First-principles data

Crystal, Symmetry, Case, Functional, Result, lab value
Cr3Hf2Ta3C8, P2/m, -, PBEsol, lattice constant a 5.363 Å; lattice constant b 3.121 Å; lattice constant c 10.01 Å; density 11.59 g/cm³; mean distance to the nearest neighbour 2.137 Å; β of the conventional cell 100.2 °, -
Mn2Fe3Ga3, Pmmm, -, r²SCAN, lattice constant a 3.635 Å; lattice constant b 3.690 Å; lattice constant c 7.727 Å; density 7.796 g/cm³; mean distance to the nearest neighbour 2.587 Å, -
NbTa₃N₄, "Imm2, orthorhombic", -, r²SCAN, lattice constant a 2.944 Å; lattice constant b 11.54 Å; lattice constant c 5.099 Å; density 13.26 g/cm³; mean distance to the nearest neighbour 2.225 Å; shortest distance from Nb to its first shell of neighbours 2.236 Å, -
Ti₂PSb, "P6₃/mmc, hexagonal", -, r²SCAN, lattice constant a 3.641 Å; lattice constant c 12.55 Å; density 5.725 g/cm³; mean distance to the nearest neighbour 2.544 Å, -
CuSb, P21/m, at 8 GPa, r²SCAN, lattice constant a 3.754 Å; lattice constant b 3.837 Å; lattice constant c 5.167 Å; density 8.864 g/cm³; mean distance to the nearest neighbour 2.578 Å; shortest distance from Sb to its first shell of neighbours 2.664 Å, -
Cu₃Ag₅, "I4mm, tetragonal", -, r²SCAN, lattice constant a 3.983 Å; lattice constant c 15.27 Å; density 10.01 g/cm³; mean distance to the nearest neighbour 2.668 Å, -
NiZrGe₄, "P4/mmm, tetragonal", -, r²SCAN, lattice constant a 3.818 Å; lattice constant c 7.281 Å; density 6.891 g/cm³; mean distance to the nearest neighbour 2.516 Å; shortest distance from Ge to its first shell of neighbours 2.451 Å; longest distance from Ge to its first shell of neighbours 3.074 Å, -
CdI2-type MgI₂, -, -, r²SCAN+rVV10, lattice constant a 4.155 Å; lattice constant c 6.896 Å; density 4.480 g/cm³; mean distance to the nearest neighbour 2.922 Å, "a = 4.157 Å (CdI2 type), density = 4.4 g/cm³"
Ge2Si2C, Imm2, at 8 GPa, r²SCAN, lattice constant a 3.526 Å; lattice constant b 3.554 Å; lattice constant c 25.41 Å; density 4.452 g/cm³; mean distance to the nearest neighbour 2.123 Å; shortest distance from Ge to its first shell of neighbours 2.049 Å, -
hexagonal WC, "P6̄m2, hexagonal", +1.5% biaxial strain in the (11-20) plane, r²SCAN, lattice constant a 2.939 Å; lattice constant c 2.879 Å; density 15.27 g/cm³; mean distance to the nearest neighbour 2.213 Å; shortest distance from W to its first shell of neighbours 2.213 Å; longest distance from W to its first shell of neighbours 2.229 Å, "unstrained WC (P-6m2): a = 2.906, c = 2.837 Å (X-ray diffraction), density = 15.7 g/cm³ (pore-free)"
PtSn4, Ccce, -, PBEsol, lattice constant a 6.416 Å; lattice constant b 11.34 Å; lattice constant c 6.410 Å; density 9.541 g/cm³; mean distance to the nearest neighbour 2.784 Å, "a = 6.418, b = 11.366, c = 6.384 Å (orthorhombic PtSn4, Ccce setting, diffraction refinement, on the paper's own axes)"
MoPbF₆, "P312, trigonal", -, HSE06, lattice constant a 5.498 Å; lattice constant c 5.392 Å; density 4.907 g/cm³; mean distance to the nearest neighbour 2.023 Å; shortest distance from F to its first shell of neighbours 1.958 Å; longest distance from F to its first shell of neighbours 1.958 Å, -